{"compound": "rhombohedral NiO", "space_group": "R-3m", "system": "sulfur-for-oxygen substitution (S_O), 1 in 14", "method": "CAM-B3LYP", "remark": "doubtful: the step to a band edge, which was taken from another method's bands, may not hold here", "calculated widest gap near the Fermi level [eV]": 6.891, "calculated gap between filled and empty levels [eV]": 6.891, "measured": "undoped NiO (R-3m): band gap 3.5 eV (4 K, optical reflectivity)"}
{"compound": "Lu2TiSiO7", "space_group": "Cm", "method": "HSE06", "calculated widest gap near the Fermi level [eV]": 6.109, "calculated gap between filled and empty levels [eV]": 6.109}
{"compound": "Li4CuCl5", "space_group": "R3m", "method": "HSE06", "calculated widest gap near the Fermi level [eV]": 3.697, "calculated gap between filled and empty levels [eV]": 3.697}
{"compound": "α-CaF2", "method": "DD-r2SCANH", "calculated widest gap near the Fermi level [eV]": 12.70, "calculated gap between filled and empty levels [eV]": 12.70, "measured": "band gap 12.0 eV"}
{"compound": "monoclinic ordered AlP0.5Sb0.5", "space_group": "Cm", "system": "selenium-for-phosphorus substitution (Se_P) (site 1 of 3), 11.1% Se", "method": "MGGAC", "calculated widest gap near the Fermi level [eV]": 1.450, "calculated gap between filled and empty levels [eV]": 0.000}
{"compound": "trigonal Cd3Zn3S2Se4", "space_group": "P3m1", "method": "SCAN+rVV10", "calculated widest gap near the Fermi level [eV]": 1.142, "calculated gap between filled and empty levels [eV]": 1.142}
{"compound": "TiMnIrGe", "space_group": "F-43m", "method": "TM", "calculated widest gap near the Fermi level [eV]": 0.317, "calculated gap between filled and empty levels [eV]": 0.317}
{"compound": "YScIn2N4", "space_group": "P2/m", "system": "Pb substituting for Sc, 1 in 4", "method": "HSE06", "remark": "doubtful: a missing or small moment may come from starting with too little spin, or none", "calculated widest gap near the Fermi level [eV]": 1.407, "calculated gap between filled and empty levels [eV]": 0.000, "net spin moment of the cell [μB]": 0.000, "largest spin moment on one atom [μB]": 0.000}
{"compound": "triclinic In2Al4AsSb5", "space_group": "P1", "method": "r2SCAN0", "calculated widest gap near the Fermi level [eV]": 1.790, "calculated gap between filled and empty levels [eV]": 1.790}
{"compound": "NiBi2F8", "system": "lead-for-bismuth substitution (Pb_Bi) in a sheet, 1 in 6", "method": "SCAN+rVV10", "remark": "not the ground state", "calculated widest gap near the Fermi level [eV]": 2.413, "calculated gap between filled and empty levels [eV]": 0.518}
{"compound": "monoclinic Ca2AlNbO6", "space_group": "P2_1/c", "system": "neutral native oxygen interstitial (O_i), 40-atom cell", "method": "r2SCAN+rVV10", "calculated widest gap near the Fermi level [eV]": 3.845, "calculated gap between filled and empty levels [eV]": 3.845}
{"compound": "rhombohedral Zn7S4Te3", "space_group": "R3m", "system": "neutral interstitial copper atom (Cu_i), 42-atom cell", "method": "optPBE-vdW", "remark": "doubtful: the moment doesn't fit the electron count, so bands are partly filled on this k-mesh", "calculated widest gap near the Fermi level [eV]": 0.291, "calculated gap between filled and empty levels [eV]": 0.000}
{"compound": "monoclinic Si", "space_group": "P2_1/m", "method": "GW (G0W0 from PBE)", "calculated widest gap near the Fermi level [eV]": 1.234, "calculated gap between filled and empty levels [eV]": 1.234, "measured": "Si (phase not stated): band gap 1.12 eV (298 K, indirect, bulk)"}
{"compound": "triclinic PbCdSn2Te4", "space_group": "P-1", "method": "r2SCAN-L", "remark": "doubtful: the cell's symmetry or starting geometry may have kept it from a lower structure", "calculated widest gap near the Fermi level [eV]": 0.236, "calculated gap between filled and empty levels [eV]": 0.236}
{"compound": "trigonal Cs2Sb2Al2O7", "space_group": "P-3m1", "system": "potassium-for-cesium substitution (K_Cs), 1 in 6", "method": "HSE06", "calculated widest gap near the Fermi level [eV]": 4.709, "calculated gap between filled and empty levels [eV]": 4.709}
{"compound": "cubic Mg2HfO4", "space_group": "Fd-3m", "method": "RS-DDH", "calculated widest gap near the Fermi level [eV]": 7.087, "calculated gap between filled and empty levels [eV]": 7.087}
{"compound": "trigonal ZrSiC2", "space_group": "P3m1", "system": "indium-for-zirconium substitution (In_Zr), 1 in 9", "method": "r²SCAN", "calculated widest gap near the Fermi level [eV]": 0.911, "calculated gap between filled and empty levels [eV]": 0.000}
{"compound": "zinc-blende CdSe", "space_group": "F-43m", "system": "Be substituting for Cd, 1 in 16", "method": "HSE06", "calculated widest gap near the Fermi level [eV]": 1.587, "calculated gap between filled and empty levels [eV]": 1.587, "measured": "undoped CdSe (sphalerite, F-43m): band gap 1.7 eV (300 K, direct)"}
{"compound": "Ca2YAgSe4", "space_group": "P2/m", "system": "neutral Ag-on-Ca antisite (site 1 of 2), 32-atom cell", "method": "GGA-PBEsol", "calculated widest gap near the Fermi level [eV]": 0.598, "calculated gap between filled and empty levels [eV]": 0.000}
{"compound": "Sr2CaI6", "system": "neutral strontium-site vacancy (V_Sr) in a sheet, 45-atom cell", "method": "HISS", "calculated widest gap near the Fermi level [eV]": 4.134, "calculated gap between filled and empty levels [eV]": 0.801, "net spin moment of the cell [μB]": 2, "largest spin moment on one atom [μB]": 0.513}
{"compound": "trigonal MgBeZn2Te4", "space_group": "P3m1", "system": "gallium-for-zinc substitution (Ga_Zn) (site 1 of 2), 1 in 8", "method": "r²SCAN", "remark": "doubtful: the moment doesn't fit the electron count, so bands are partly filled on this k-mesh", "calculated widest gap near the Fermi level [eV]": 1.000, "calculated gap between filled and empty levels [eV]": 0.000}
{"compound": "cubic ordered BaZr0.5Ti0.5O3", "space_group": "Fm-3m", "system": "antimony-for-titanium substitution (Sb_Ti), 1 in 4", "method": "r²SCAN", "remark": "doubtful", "calculated widest gap near the Fermi level [eV]": 3.024, "measured": "undoped BaZr0.5Ti0.5O3 (alloy, Pm-3m): band gap 3.3 eV (diffuse reflectance)"}
{"compound": "monoclinic Y3Sc2In3N8", "space_group": "Cm", "method": "optB88-vdW", "calculated widest gap near the Fermi level [eV]": 1.037, "calculated gap between filled and empty levels [eV]": 1.037}
{"compound": "cubic MnCr2Se4", "space_group": "Fd-3m", "method": "r2SCAN0", "calculated widest gap near the Fermi level [eV]": 1.767, "calculated gap between filled and empty levels [eV]": 1.767, "largest spin moment on one atom [μB]": 4.501}